VHg₅Ag₂ (space group I4/mmm) | GGA-PBEsol | average volume per atom: 19 Å³ per atom
germanium selenide (GeSe) (space group Pm3̄m) | r²SCAN | average volume per atom: 21 Å³ per atom [measured: GeSe (Pnma): volume 22.57 Å³/atom (diffraction)]
Y₃PtZn₂ (space group P3̄m1) | GGA-PBEsol | average volume per atom: 21 Å³ per atom
LuPd₃Au (space group P1̄) | PET-OMAD-S (machine-learned potential) | average volume per atom: 17 Å³ per atom
CuZnScSe3 (space group Cm) | GGA-PBEsol | average volume per atom: 23 Å³ per atom
KBaP (space group F4̄3m) | HSE | average volume per atom: 37 Å³ per atom
TiCuAg3Al (space group Amm2) | GGA-PBEsol | average volume per atom: 15 Å³ per atom
Lu₈O₈H₇F (space group R3m), pressurized to 5 GPa | GGA-PBEsol | average volume per atom: 11 Å³ per atom
InAl₃As₃P (space group Amm2) | GGA-PBEsol | average volume per atom: 23 Å³ per atom
RhCo₄Ga₅ (space group P4/mmm), under uniaxial strain of -1% in the [001] direction | SevenNet-l3i5 (machine-learned potential) | average volume per atom: 12 Å³ per atom
Y₂Ni₃RhB₄C₂ (space group C222) | MACE-MPA-0 (machine-learned potential) | average volume per atom: 11 Å³ per atom
La₂IrGe (space group P2₁/m) | SevenNet-0 (machine-learned potential) (remark: doubtful: it relaxed to a cell whose proportions differ from the given one's by over 8%) | average volume per atom: 26 Å³ per atom
Ni₂Cu₄Al (space group R3m), -2.4% equibiaxial strain in (0001) | GGA-PBEsol | average volume per atom: 11 Å³ per atom
VRuFeIn (space group F4̄3m) | r²SCAN (remark: doubtful: a missing or small moment may come from starting with too little spin, or none) | average volume per atom: 14 Å³ per atom
CuBGe₄N₄ (space group P4̄3m) | HSE (remark: doubtful: two programs disagree under PBEsol) | average volume per atom: 27 Å³ per atom
Hf4TiMo (space group Amm2) | PET-MAD-S 1.6 (machine-learned potential) | average volume per atom: 20 Å³ per atom